Calculated properties

[G0W0 with the Wannier-Mott model (from r2SCAN)] Zn5SeS4 (space group I-4m2) (remark: with the binding by the Wannier-Mott model): calculated optical gap E_opt from G_0W_0 plus the Bethe-Salpeter equation = 3.22 eV, lowest direct exciton energy (G0W0+BSE) = 3.22 eV
[G0W0 with the Wannier-Mott model (from r2SCAN)] Mg2CdTe3 (space group Cc) (remark: with the binding by the Wannier-Mott model): calculated optical gap E_opt from G_0W_0 plus the Bethe-Salpeter equation = 3.16 eV, lowest direct exciton energy (G0W0+BSE) = 3.16 eV
[G0W0 with the Bethe-Salpeter equation (from r2SCAN)] CaZrGeO5 (space group P-1): calculated optical gap E_opt from G_0W_0 plus the Bethe-Salpeter equation = 5.76 eV, lowest direct exciton energy (G0W0+BSE) = 5.82 eV, calculated electron–hole binding energy counted in the optical gap E_opt = 0.68 eV
[G0W0 with the Wannier-Mott model (from r2SCAN)] InGeSe3 (space group P-31m) (remark: estimated for the indirect exciton, with the direct one at 1.95 eV, and with the binding by the Wannier-Mott model): calculated optical gap E_opt from G_0W_0 plus the Bethe-Salpeter equation = 1.56 eV
[G0W0 with the Bethe-Salpeter equation (from r2SCAN)] Na8Al6Si6O25 (space group P23): calculated optical gap E_opt from G_0W_0 plus the Bethe-Salpeter equation = 2.85 eV, lowest direct exciton energy (G0W0+BSE) = 2.86 eV, calculated electron–hole binding energy counted in the optical gap E_opt = 1.07 eV
[G0W0 with the Wannier-Mott model (from r2SCAN)] Ba2SrThTe7 (space group Imm2) (remark: with the binding by the Wannier-Mott model): calculated optical gap E_opt from G_0W_0 plus the Bethe-Salpeter equation = 1.04 eV
[G0W0 with the Wannier-Mott model (from r2SCAN)] Sn2O3 (tin sesquioxide) (space group P21/c) (remark: with the binding by the Wannier-Mott model): calculated optical gap E_opt from G_0W_0 plus the Bethe-Salpeter equation = 3.09 eV, lowest direct exciton energy (G0W0+BSE) = 3.11 eV
[G0W0 with the Bethe-Salpeter equation (from r2SCAN)] HfZrO4 (HZO) (space group P21/c): calculated optical gap E_opt from G_0W_0 plus the Bethe-Salpeter equation = 5.43 eV, lowest direct exciton energy (G0W0+BSE) = 5.43 eV, calculated electron–hole binding energy counted in the optical gap E_opt = 0.47 eV
[G0W0 with the Bethe-Salpeter equation (from r2SCAN)] ilmenite magnesium metastannate (remark: estimated for the indirect exciton, with the direct one at 5.20 eV): calculated optical gap E_opt from G_0W_0 plus the Bethe-Salpeter equation = 4.99 eV [lab value: MgSnO3 (phase not stated): optical gap = 3.38 eV (film, direct allowed, spray-deposited from 1:1 Mg:Sn solution, annealed at 500 C, Tauc plot)]
[G0W0 with the Bethe-Salpeter equation (from r2SCAN)] AlTaO4 (space group C2/m) (remark: estimated for the indirect exciton, with the direct one at 5.71 eV): calculated optical gap E_opt from G_0W_0 plus the Bethe-Salpeter equation = 5.40 eV
[G0W0 with the Wannier-Mott model (from r2SCAN)] MgBeSe2 (space group I-42d) (remark: with the binding by the Wannier-Mott model): calculated optical gap E_opt from G_0W_0 plus the Bethe-Salpeter equation = 4.42 eV, lowest direct exciton energy (G0W0+BSE) = 4.42 eV
[G0W0 with the Wannier-Mott model (from r2SCAN)] MgZn2Te3 (space group Cc) (remark: with the binding by the Wannier-Mott model): calculated optical gap E_opt from G_0W_0 plus the Bethe-Salpeter equation = 2.86 eV
[G0W0 with the Bethe-Salpeter equation (from r2SCAN)] LaMoN3 (space group C2/c): calculated optical gap E_opt from G_0W_0 plus the Bethe-Salpeter equation = 3.04 eV, lowest direct exciton energy (G0W0+BSE) = 3.08 eV, calculated electron–hole binding energy counted in the optical gap E_opt = 0.30 eV
[G0W0 with the Bethe-Salpeter equation (from r2SCAN)] wolframite-type MgWO4 (space group P2/c): calculated optical gap E_opt from G_0W_0 plus the Bethe-Salpeter equation = 4.33 eV, lowest direct exciton energy (G0W0+BSE) = 4.36 eV, calculated electron–hole binding energy counted in the optical gap E_opt = 1.08 eV [lab value: band gap = 4.06 eV (wolframite, monoclinic)]
[G0W0 with the Wannier-Mott model (from r2SCAN)] BaMgSbF (space group P4/nmm) (remark: with the binding by the Wannier-Mott model): calculated optical gap E_opt from G_0W_0 plus the Bethe-Salpeter equation = 2.18 eV, lowest direct exciton energy (G0W0+BSE) = 2.18 eV
[G0W0 with the Bethe-Salpeter equation (from r2SCAN)] CaAl2O4 (monocalcium aluminate) (space group C2221): calculated optical gap E_opt from G_0W_0 plus the Bethe-Salpeter equation = 6.07 eV, lowest direct exciton energy (G0W0+BSE) = 6.09 eV, calculated electron–hole binding energy counted in the optical gap E_opt = 0.74 eV
[G0W0 with the Bethe-Salpeter equation (from r2SCAN)] double perovskite La2MgSnO6 (remark: estimated for the indirect exciton, with the direct one at 6.28 eV): calculated optical gap E_opt from G_0W_0 plus the Bethe-Salpeter equation = 6.02 eV
[G0W0 with the Bethe-Salpeter equation (from r2SCAN)] Ba3In2O5Cl2 (space group I4/mmm) (remark: estimated for the indirect exciton, with the direct one at 3.93 eV): calculated optical gap E_opt from G_0W_0 plus the Bethe-Salpeter equation = 3.08 eV
[G0W0 with the Bethe-Salpeter equation (from r2SCAN)] Mg2CdO3 (space group P-3m1) (remark: estimated for the indirect exciton, with the direct one at 4.15 eV): calculated optical gap E_opt from G_0W_0 plus the Bethe-Salpeter equation = 4.03 eV
[G0W0 with the Wannier-Mott model (from r2SCAN)] Hg2Cd2ZnSe5 (space group C2) (remark: with the binding by the Wannier-Mott model): calculated optical gap E_opt from G_0W_0 plus the Bethe-Salpeter equation = 0.93 eV, lowest direct exciton energy (G0W0+BSE) = 0.93 eV
[G0W0 with the Bethe-Salpeter equation (from r2SCAN)] MgHfO3 (space group R-3): calculated optical gap E_opt from G_0W_0 plus the Bethe-Salpeter equation = 6.65 eV, lowest direct exciton energy (G0W0+BSE) = 6.65 eV, calculated electron–hole binding energy counted in the optical gap E_opt = 0.98 eV
[G0W0 with the Wannier-Mott model (from r2SCAN)] PbB2Se4 (space group P21/c) (remark: with the binding by the Wannier-Mott model): calculated optical gap E_opt from G_0W_0 plus the Bethe-Salpeter equation = 2.22 eV, lowest direct exciton energy (G0W0+BSE) = 2.24 eV
[G0W0 with the Bethe-Salpeter equation (from r2SCAN)] double perovskite Ba2MgWO6 (space group Fm-3m): calculated optical gap E_opt from G_0W_0 plus the Bethe-Salpeter equation = 3.73 eV, lowest direct exciton energy (G0W0+BSE) = 3.79 eV, calculated electron–hole binding energy counted in the optical gap E_opt = 1.04 eV
[G0W0 with the Wannier-Mott model (from r2SCAN)] SnGeO4 (space group Cmmm) (remark: with the binding by the Wannier-Mott model): calculated optical gap E_opt from G_0W_0 plus the Bethe-Salpeter equation = 3.35 eV, lowest direct exciton energy (G0W0+BSE) = 3.35 eV
[G0W0 with the Bethe-Salpeter equation (from r2SCAN)] C9H11O2N3S (space group Cc): calculated optical gap E_opt from G_0W_0 plus the Bethe-Salpeter equation = 3.42 eV, lowest direct exciton energy (G0W0+BSE) = 3.42 eV, calculated electron–hole binding energy counted in the optical gap E_opt = 1.02 eV, E_b (lowest singlet exciton, G0W0 QP levels) = 1.02 eV
[G0W0 with the Bethe-Salpeter equation (from r2SCAN)] Ba3Al2N4 (space group Pnna) (remark: estimated for the indirect exciton, with the direct one at 2.66 eV): calculated optical gap E_opt from G_0W_0 plus the Bethe-Salpeter equation = 2.57 eV
[G0W0 with the Wannier-Mott model (from r2SCAN)] TlDyS2 (space group R-3m) (remark: estimated for the indirect exciton, with the direct one at 3.65 eV, and with the binding by the Wannier-Mott model; 4f levels left out): calculated optical gap E_opt from G_0W_0 plus the Bethe-Salpeter equation = 2.48 eV
[G0W0 with the Bethe-Salpeter equation (from r2SCAN)] Ca2ZrTiGe2O10 (space group P-1) (remark: estimated for the indirect exciton, with the direct one at 4.20 eV): calculated optical gap E_opt from G_0W_0 plus the Bethe-Salpeter equation = 4.11 eV
[G0W0 with the Bethe-Salpeter equation (from r2SCAN)] HgMoO4 (mercury(II) molybdate) (space group C2/c) (remark: estimated for the indirect exciton, with the direct one at 3.71 eV): calculated optical gap E_opt from G_0W_0 plus the Bethe-Salpeter equation = 3.49 eV
[G0W0 with the Bethe-Salpeter equation (from r2SCAN)] La3AlO6 (space group Cmc21) (remark: estimated for the indirect exciton, with the direct one at 6.33 eV): calculated optical gap E_opt from G_0W_0 plus the Bethe-Salpeter equation = 6.18 eV
[G0W0 with the Wannier-Mott model (from r2SCAN)] CsLuCdTe3 (space group Cmcm) (remark: with the binding by the Wannier-Mott model): calculated optical gap E_opt from G_0W_0 plus the Bethe-Salpeter equation = 2.72 eV, lowest direct exciton energy (G0W0+BSE) = 2.77 eV
[G0W0 with the Bethe-Salpeter equation (from r2SCAN)] C7H2N2S2F3 (space group P-1): calculated optical gap E_opt from G_0W_0 plus the Bethe-Salpeter equation = 1.99 eV, lowest direct exciton energy (G0W0+BSE) = 2.01 eV, calculated electron–hole binding energy counted in the optical gap E_opt = 1.00 eV, E_b (lowest singlet exciton, G0W0 QP levels) = 1.00 eV